At the HSE level, MnZrO3 (space group R-3) shows a theoretical E_g of 4.4 eV.

According to SevenNet-l3i5+D3(BJ) (machine-learned potential), GaAlP2 (space group No. 156) (at 1 GPa) (remark: without LO-TO splitting) has a top zone-centre optical mode of 427 cm⁻¹.

At the r²SCAN level, Co4BiB3O10 (space group No. 8) shows a magnetic moment per atom of 0.0 μB per atom.

According to r2SCAN+D4, wurtzite AlAs (space group P63mc) (-1.2% uniaxial strain along [11-20]) has an atomic volume of 23 Å3/atom. Experimentally, unstrained AlAs (F-43m) has a volume of 22.67 Å³/atom (diffraction).

At the PET-OMat-S (machine-learned potential) level, Pt2Co3AgAl6 (space group No. 164) shows an atomic volume of 13 Å3/atom.

According to SevenNet-0+D3(BJ) (machine-learned potential), Si2GeO6 (space group No. 21) (+3% biaxial strain in the (001) plane) has an energy relative to the unstrained structure of 9.108 meV/atom and an average of the two in-plane principal stresses (tension taken as positive) of 3.294 GPa.

According to PET-MAD-S 1.6+D3(BJ) (machine-learned potential), ScAl3B2N6 (space group P1) (remark: without LO-TO splitting) has a top zone-centre optical mode of 967 cm⁻¹.

At the DFT-LDA level, theta-CuGa2 (+4.5% biaxial strain in the (001) plane) shows a lowest optical-branch frequency at the BZ center (negative for an imaginary mode) of 72.28 cm⁻¹.

At the PET-MAD-S 1.6 (machine-learned potential) level, Al5P2As3 (space group R3m) shows a C44 of 37.42 GPa, a Poisson's ratio (Voigt–Reuss–Hill average) of 0.253, a Vickers hardness (empirical model) of 6.408 GPa, a speed of sound (longitudinal, polycrystalline) of 6.345 km s⁻¹, a shear sound speed (polycrystalline) of 3.646 km s⁻¹ and a Debye temperature Θ_D from the average sound velocity of 430.7 K.

According to revTPSS, HfSnO4 (space group No. 65) (+1% uniaxial strain along [001], other dimensions held) has a theoretical minimum direct band gap of 2.154 eV.

According to GGA-PBEsol, W2Ni3Co3 (space group No. 38) has a D_calc of 13.23 g cm⁻³, a ⟨d_NN⟩ of 2.479 angstrom, a cell length a of 4.110 angstrom, a cell length b of 5.048 angstrom, a lattice parameter c of 8.715 angstrom and an average Ni-site bond length (12 nearest neighbors) of 2.517 angstrom.

At the GGA-PBE level, RbHgBr3 (space group No. 221) shows a DOS within ~0.2 eV of E_F of 0.128 states/eV per atom, a G_H of 8.04 GPa, an isotropic Young's modulus in the Voigt–Reuss–Hill (VRH) scheme of 21.66 GPa, a C11 of 38.90 GPa, a C12 of 15.87 GPa and a C44 of 6.30 GPa.